First-principles data

Br₆PRb₃ (space group Fm3̄m) was studied in B3LYP, where its calculated smallest direct gap equals 3.740 eV. Within HSE06@PBE, GeHf₂O₆ (space group C222) (P = 0.5 GPa) is found to have a calculated smallest direct gap of 6.221 eV. Within DFT (PBE), SrTiO3 (space group Imma) is found to have a calculated smallest direct gap of 1.878 eV. When SrTiO3 (cubic perovskite, Pm-3m) is measured, the smallest direct gap is 3.75 eV (Γ-Γ). Within GW (G₀W₀@LDA), trigonal Te (space group P3221) is found to have a calculated smallest direct gap of 0.445 eV. As measured, it has a band gap of 0.33 eV (298 K). Within HSE06@PBE, auric oxide (space group Fdd2) is found to have a calculated smallest direct gap of 2.638 eV. S₅Se₃W₄ (space group Pm) (biaxially strained by -0.5% in the (001) plane) was studied in GW (G₀W₀@PBE), where its calculated smallest direct gap equals 1.509 eV. monoclinic zirconium dioxide (uniaxial ε_[010] = +1.5%, ε_⊥ = 0) was studied in DFT (PBEsol), where its calculated smallest direct gap equals 3.634 eV. Experiment gives unstrained ZrO2 (monoclinic, P21/c) a smallest direct gap of 5.3 eV (electron energy loss spectroscopy). GeO₄Sn (space group Cmmm) was studied in GLLB-SC, where its calculated smallest direct gap equals 2.899 eV. In3P2As (space group P3m1) was studied in hybrid DFT (HSE06), where its calculated smallest direct gap equals 0.542 eV. Within hybrid DFT (HSE06), a 2D slab of Ge₂SSe is found to have a calculated smallest direct gap of 1.499 eV. Within DFT (r2SCAN), hafnium germanate (space group P4̄m2) is found to have a calculated smallest direct gap of 1.461 eV. BaHf₂O₆Sr (space group Amm2) was studied in PBE+U, where its calculated smallest direct gap equals 3.945 eV. Within WC, CdLu₂S₄ thiospinel is found to have a calculated smallest direct gap of 1.003 eV. When it is measured, the band gap is 2.5 eV (powder, 300 K, optical). InAlO3 (space group R32) (+1% biaxial strain in the (0001) plane) was studied in GW (G₀W₀@PBE), where its calculated smallest direct gap equals 4.396 eV. Mo₂SeTe₃ (space group P3m1) was studied in GW (G₀W₀@PBEsol), where its calculated smallest direct gap equals 1.123 eV. Ga₃InSe₄ (space group P3m1) was studied in GW (G₀W₀@PBEsol), where its calculated smallest direct gap equals 1.250 eV.